GGA-PBEsol gives the (100) surface of YAl3O6 (C2/c) (9.6 Å film) an E_vac − E_CBM of 2.50 eV.
SCAN predicts that a 2D slab of rhombohedral InSbGeTe4 (R3m, no. 160) (2-layer slab) (remark: doubtful) has an E_vac − E_CBM of 4.40 eV.
HSE06 hybrid DFT gives the monoclinic K2TiBr4I2(001) surface (C2/m, no. 12) (12.5 Å thick film) an E_vac − E_CBM of 4.25 eV.
r²SCAN+D3(BJ) gives the orthorhombic strontium peroxide(100) surface (Cmcm, no. 63) (12.9 Å thick film) an E_vac − E_CBM of 1.32 eV.
DFT-LDA gives the tetragonal K2LaReN4(100) surface (I-4, no. 82) (15.2 Å thick film) an E_vac − E_CBM of 2.01 eV.
HSE06 hybrid DFT gives a 2D slab of CrPO5 an E_vac − E_CBM of 5.23 eV.
r²SCAN+D3(BJ) predicts that a 2D slab of monoclinic In6TeS2Se3 (Cm, no. 8) (1 layer thick) (remark: doubtful) has an E_vac − E_CBM of 4.11 eV.
HISS+SOC gives the tetragonal AuTlS2(100) surface (P4/mbm, no. 127) (7.4 Å thick film) an E_vac − E_CBM of 4.63 eV.
HSE06 hybrid DFT gives the hexagonal barium nickelate(11-20) surface (P63mc, no. 186) (8.4 Å thick film) an E_vac − E_CBM of 3.98 eV.
DFT-LDA gives the monoclinic strontium tellurate(001) surface (C2/c, no. 15) (6.2 Å thick film) an E_vac − E_CBM of 5.23 eV.
r2SCAN meta-GGA gives the monoclinic SbAlTe3(010) surface (P21/m, no. 11) (6.1 Å thick film) an E_vac − E_CBM of 4.43 eV.
HISS+SOC gives the rhombohedral Ba2AuP(11-20) surface (R3m, no. 160) (11.4 Å thick film) an E_vac − E_CBM of 2.00 eV.
HISS gives the (100) surface of BaLaFeO4 (I4mm) (3.8 Å film) (remark: doubtful: this k-mesh is coarse for a metal) an E_vac − E_CBM of 1.47 eV.
optPBE-vdW gives the orthorhombic Cu2SnSSe2(110) surface (Cmc21, no. 36) (5.9 Å thick film) an E_vac − E_CBM of 4.74 eV.
SG4 gives the (110) surface of NH4At (P-43m) (6.2 Å film) an E_vac − E_CBM of 2.31 eV.
vdW-DF-cx gives the orthorhombic scandium(III) telluride(010) surface (Immm, no. 71) (8.7 Å thick film) an E_vac − E_CBM of 4.29 eV.
N12-SX gives the tetragonal Sr3PbTe4(110) surface (P4/mmm, no. 123) (16.4 Å thick film) an E_vac − E_CBM of 2.69 eV.
r²SCAN+rVV10 gives the hexagonal zinc telluride(11-20) surface (P6422, no. 181) (11.4 Å thick film) an E_vac − E_CBM of 4.30 eV. When ZnTe (cubic, F-43m) is measured, the electron affinity is 3.5 eV.
SCAN+rVV10 predicts that the monoclinic CsAgS3(001) surface (C2/c, no. 15) (10.3 Å thick film) has an E_vac − E_CBM of 2.94 eV.
optB88-vdW gives a sheet of HfZr4Se10 (C2/m) (2 layers) an E_vac − E_CBM of 5.37 eV.
r²SCAN+rVV10 gives the orthorhombic Mg2HgZn2Te5(100) surface (Imm2, no. 44) (6.7 Å thick film) an E_vac − E_CBM of 3.40 eV.
r²SCAN+D3(BJ)-ATM predicts that the orthorhombic Cd2ZnSe3(010) surface (Imm2, no. 44) (12.6 Å thick film) has an E_vac − E_CBM of 4.17 eV.
vdW-DF-cx gives a 2D slab of monoclinic InGa5Te3Se3 (Cm, no. 8) (1 layer thick) (remark: doubtful) an E_vac − E_CBM of 3.72 eV.
TM predicts that the rhombohedral CdInSbS(11-20) surface (R3m, no. 160) (8.8 Å thick film) has an E_vac − E_CBM of 3.85 eV.
r²SCAN+D4 gives the monoclinic Mg2Cd2STe3(010) surface (Cm, no. 8) (6.7 Å thick film) an E_vac − E_CBM of 3.36 eV.
N12-SX predicts that the layered LiRhO2(11-20) surface (R-3m, no. 166) (9.1 Å thick film) has an E_vac − E_CBM of 3.68 eV.
r2SCAN meta-GGA gives the (001) surface of Bi2O2Se (C2/c) (5.7 Å film) an E_vac − E_CBM of 3.97 eV.
rev-vdW-DF2 gives a sheet of orthorhombic GeS (Pnma) (2 layers) an E_vac − E_CBM of 3.68 eV. Experiment gives GeS (Pnma) an electron affinity of 4.11 eV (photoemission ionisation energy minus band gap).
GGA-PBEsol predicts that the rhombohedral Cd2Zn2S3Te(11-20) surface (R3m, no. 160) (6.1 Å thick film) has an E_vac − E_CBM of 3.87 eV.
r²SCAN+SOC gives the (11-20) surface of Ga3B2NP4 (R3m) (3.4 Å film) an E_vac − E_CBM of 3.79 eV.
TASK predicts that the chalcopyrite GaAs0.5Sb0.5(110) surface (6.3 Å thick film) has an E_vac − E_CBM of 4.27 eV.
DFT-LDA predicts that the monoclinic Ga2AlBAs4(010) surface (Cm, no. 8) (3.8 Å thick film) has an E_vac − E_CBM of 3.90 eV.